Simulation summary

We ran hybrid DFT (HSE06) on MgZnS$_{2}$ [#122] and found that its calculated band gap is 3.89 eV.
We ran DFT (r2SCAN) on Ga3AlP2As2 [Fmm2] and found that its lattice constant a is 7.865 Å, its lattice constant b is 7.867 Å, its lattice constant c is 11.13 Å, its density is 4.320 g/cm³ and its mean distance to the nearest neighbour is 2.395 Å.
We ran DFT-PBEsol on Zr$_{2}$MoPt [#225] (remark: without LO-TO splitting) and found that its highest zone-center phonon frequency is 207 cm-1.
We ran DFT-PBEsol on MnOsAl [#129] (remark: without LO-TO splitting) and found that its highest zone-center phonon frequency is 384 cm-1.
We ran DFT (r2SCAN) on fct CoPt (-2.4% [110] uniaxial strain) and found that its calculated band gap is 0.00 eV. In experiments on unstrained CoPt (phase not stated), the band gap is 0 eV (metallic, no gap).
We ran PET-OMat-S (machine-learned potential) on Co$_{3}$Ge [#221] and found that its volume is 11.4 Å³/atom.
When Ti$_{3}$VIn$_{2}$ [#123] (at 10 gigapascals) is calculated with DFT (r2SCAN), the density of states within about 0.2 eV of the Fermi level is 0.609 states/eV per atom.
We ran CHGNet 0.3.0 (machine-learned potential) on Pd$_{2}$Cl$_{5}$F$_{3}$ [#8] (ε$_{biax}$ = -1.2% in the (001) plane) and found that its volume is 21.0 Å³/atom.
We ran SG4 on La$_{3}$Al$_{2}$ [#71] and found that its bulk modulus is 49 GPa.
We ran DFT (r2SCAN) on CdMg$_{7}$S$_{5}$Se$_{3}$ [#156] and found that its volume is 24.3 Å³/atom.
We ran PBEsol0 on BiNbO4 [Cmc21] (-1% biaxial strain in the (001) plane) and found that its calculated smallest direct gap is 4.611 eV. When unstrained BiNbO4 (P-1) is measured, the band gap is 3.36 eV (powder, diffuse reflectance).
We ran DFT-PBEsol on MgScZr [#107] and found that its bulk modulus is 61 GPa.
We ran hybrid DFT (HSE06) on YCr2Ga2C [P4/mmm] and found that its transverse speed of sound in a polycrystal is 3.904 km/s and its elastic Debye temperature is 518.9 K.
We ran MS2 on cubic barium fluoride [#225] (initially C2/m) (remark: doubtful: it includes the strain energy of another functional's geometry) and found that its energy relative to the fluorite structure is 0.03 meV/atom.
When Zr$_{2}$Nb$_{2}$CN [#10] is calculated with hybrid DFT (HSE06), the calculated band gap is 0.00 eV.
When Cu2ScAlSe4 [I-42m] (+1.5% biaxial strain in the (001) plane) is calculated with Hartree-Fock, the volume is 26.6 Å³/atom.
We ran RPA@r2SCAN on rock-salt zirconium monophosphide and found that its formation energy is -1.45 eV/atom.
We ran DFT (r2SCAN) on MgCd$_{4}$O$_{5}$ [#87] (ε$_{biax}$ = -2% in the (100) plane) and found that its lowest optical phonon at the zone centre (negative if imaginary) is 105.2 cm⁻¹.
When RbIrSe2 [R-3m] is calculated with DFT (LDA), the calculated band gap is 0.82 eV.
We ran PET-OMAD-S (machine-learned potential) on Lu$_{2}$B$_{3}$C [#44] and found that its bulk modulus is 144 GPa.
When BaSr3I4Br4 [Pm] is calculated with optB88-vdW (remark: doubtful: it includes the strain energy of another functional's geometry), the formation energy is -2.38 eV/atom.
When CdWS$_{4}$ [#88] is calculated with hybrid DFT (HSE06) (remark: doubtful), the density is 3.996 g/cm³ and the lattice constant c is 23.44 Å.
When Lu2PbI2 [R-3m] is calculated with HSE06+D3(BJ), the volume is 32.4 Å³/atom.
When CuS [F-43m] is calculated with PBEsol+DMFT, the largest lasting moment of a d shell in the paramagnet is 0.014 μB, the largest instantaneous moment of a d shell is 0.420 μB and the mass enhancement of the quasiparticles is 1.006.